Simulation summary

At the r2SCAN+D4 level, Fe12BaO19 (space group P63/mmc) shows a spin moment of Fe of 3.82 μB and a spin moment of O of 0.42 μB. When it is measured, the ordered moment is 4.27 μB (single crystal, for Fe, 4 K, single-crystal neutron diffraction).